[HSE06 hybrid DFT] antifluorite lithium selenide, (110) plane strained biaxially by +1.5%: calculated lowest direct band-gap energy E_dir = 4.133 eV
[DFT-LDA] ordered Cd₀.₂₅Zn₀.₇₅Se [P3m1]: calculated lowest direct band-gap energy E_dir = 0.679 eV [measured: Cd0.25Zn0.75Se (alloy, F-43m): band gap 2.46 eV (film, 15 K, photoluminescence)]